| crystal | space group | system | theory | remark | result | lab value |
|---|---|---|---|---|---|---|
| AlBP2 | #115 | at 15 GPa | r²SCAN | - | cell volume per atom 14.3 Å³ per atom | - |
| Pb3NBi | #221 | - | GGA-PBEsol | doubtful: the cell is unstable against strain in DFT | elastic stiffness coefficient c11 26.43 GPa; elastic stiffness coefficient c12 79.47 GPa; elastic stiffness coefficient c44 19.58 GPa | - |
| zinc-blende BeS | - | +0.8% uniaxial strain along [111] | GGA-PBEsol | without LO-TO splitting | maximum zone-center phonon frequency (no LO-TO splitting) 576 1/cm | - |
| AuGa2 | #225 | +3% biaxial strain in the (001) plane, other dimensions held | GGA-PBEsol | - | resistivity ρ at 300 K 10.9 μΩ-cm | unstrained AuGa2 (Fm-3m): resistivity = 12.9 μΩ cm (293 K, quoted from Jan and Pearson) |
| CuS | #194 | - | DFT-LDA | - | electronic DOS in a window of about ±0.2 eV centered on the Fermi energy 0.667 states/eV per atom; average vF 4.934 10⁵ m/s | - |
| rhombohedral NaN3 | - | started as R-3m | rSCAN | doubtful: it includes the strain energy of another functional's geometry | enthalpy of formation -0.13 eV atom⁻¹ | formation enthalpy = 21.71 kJ/mol (298.15 K, evaluated thermochemical data) |
| bcc Ta | - | - | GGA-PBE | - | cell volume per atom 18.3 Å³ per atom | volume = 18.06 Å³/atom (diffraction) |
| 2H-SiC | - | -0.75% biaxial strain in the (10-10) plane | PET-OMat-S+D3(BJ) (machine-learned potential) | - | lowest Γ-point phonon frequency excluding acoustic modes (imaginary reported as negative) 255.6 1/cm; isotropic average of the lattice thermal conductivity tensor at 300 K 569.7 W/(m·K); phonon thermal conductivity perpendicular to the c-axis at 300 K 600.3 W/(m·K); κL along the c axis at 300 K 508.4 W/(m·K); mean phonon thermal conductivity κph at 300 K, excluding phonon-isotope scattering 647.9 W/(m·K) | unstrained SiC (6H, P63mc): thermal conductivity = 273 W/(m K) (single crystal, along c, 300 K, semi-insulating); unstrained SiC (phase not stated): thermal conductivity = 490 W/(m K) (300 K); unstrained SiC (α, P63mc): thermal conductivity = 490 W/(m K) (in the basal plane) |
| TaRuCN | #156 | - | r2SCAN+D3(BJ) | - | bulk resistivity × MFP, basal plane 15.96 10⁻¹⁶ Ω m²; ρ0 × λ (∥ c) 7.289 10⁻¹⁶ Ω m² | - |
| GaBP2 | #115 | - | DFT-LDA | - | cell volume per atom 15.2 Å³ per atom | - |
| MgBe7 | #187 | - | GGA-PBE | doubtful: the cell and its end members may not have kept one structure | mixing enthalpy (reference states: Be and Mg, both in space group P63/mmc) 256.2 meV/atom | - |
| InAlSi | #216 | - | PET-OMat-S (machine-learned potential) | - | lowest Γ-point phonon frequency excluding acoustic modes (imaginary reported as negative) 136.3 1/cm | - |
| RbKMg2F6 | #225 | - | GGA-PBE | - | conduction-band effective mass 0.50 m_0 | - |
| ordered Cs0.5Rb0.5I | #123 | - | PET-OMAD-S (machine-learned potential) | - | polycrystalline transverse sound velocity 1.083 km/s; θD from elastic constants 96.39 K | - |
| zinc-blende CdTe | F-43m | - | DFT-LDA | - | bulk modulus B0 46 GPa | bulk modulus = 42.4 GPa (zincblende) |
| Ag | - | - | r²SCAN | - | cell volume per atom 17.3 Å³ per atom | volume = 16.87 Å³/atom (diffraction) |
| Hg2TeSe | P-4m2 | - | PBE+D3(BJ) | - | mixing enthalpy with respect to F-43m HgTe and F-43m HgSe 9.681 meV/atom | - |
| anatase TiO2 | I41/amd | +1.5% biaxial strain in the (110) plane | GFN1-xTB (tight binding) | - | cell volume per atom 10.4 Å³ per atom | unstrained TiO2 (I41/amd): volume = 11.36 Å³/atom (diffraction) |
| TiCoCu2 | #99 | - | GGA-PBE | doubtful | electronic DOS in a window of about ±0.2 eV centered on the Fermi energy 0.571 states/eV per atom | - |
| rhombohedral KNbO3 | - | -0.75% biaxial strain in the (0001) plane | GGA-PBE | - | cell volume per atom 13.2 Å³ per atom | unstrained KNbO3 (P4mm): volume = 12.98 Å³/atom (diffraction) |
| HfSiC2 | #115 | - | GGA-PBE | - | lowest Γ-point phonon frequency excluding acoustic modes (imaginary reported as negative) 220.3 1/cm | - |
| rock-salt ZrN | #225 | at 2.5 GPa | GGA-PBEsol | - | resistivity ρ at 300 K 10.8 μΩ-cm | ZrN (cubic (A1), Fm-3m) at ambient pressure: resistivity = 13.6 μΩ cm |
| hcp Cd | - | at 4 GPa | PET-OMat-S (machine-learned potential) | - | lowest Γ-point phonon frequency excluding acoustic modes (imaginary reported as negative) 67.52 1/cm | - |
| β-MgPd3 | #221 | - | GGA-PBEsol | - | resistivity ρ at 300 K 9.1 μΩ-cm | - |
| Lu2VPO8 | I-4m2 | - | PET-OMAD-S (machine-learned potential) | - | polycrystalline transverse sound velocity 2.826 km/s; θD from elastic constants 409.7 K | - |
| Ta2NbCN2 | P3m1 | - | GGA-PBE | - | electronic DOS in a window of about ±0.2 eV centered on the Fermi energy 0.424 states/eV per atom | - |
| KAs4O6Br | #191 | - | r²SCAN | - | directionally averaged hole effective mass (harmonic mean) 1.083 m_0 | - |
| LiCoTe2 | R-3m | - | GGA-PBE | - | calculated band gap Eg 0.00 eV | - |
| C15 CaPd2 | - | - | r²SCAN | - | cell volume per atom 18.8 Å³ per atom | - |
| Ta2VN3 | #187 | - | r²SCAN | - | elastic stiffness coefficient c44 240.4 GPa; VRH Poisson's ratio 0.208; polycrystalline longitudinal sound velocity 7.425 km/s; polycrystalline transverse sound velocity 4.509 km/s; θD from elastic constants 686.4 K | - |
| TaW3 | P4/mmm | - | GGA-PBEsol | - | phonon resistivity ρph perpendicular to c at T = 300 K 3.853 μΩ-cm; 300 K lattice-scattering resistivity along c 3.883 μΩ-cm; EPC constant λ 0.189; 300 K electron mean free path 25.47 nm | - |
| Ta2Ag | #164 | - | RPBE | - | electronic DOS in a window of about ±0.2 eV centered on the Fermi energy 0.732 states/eV per atom; average vF 4.860 10⁵ m/s | - |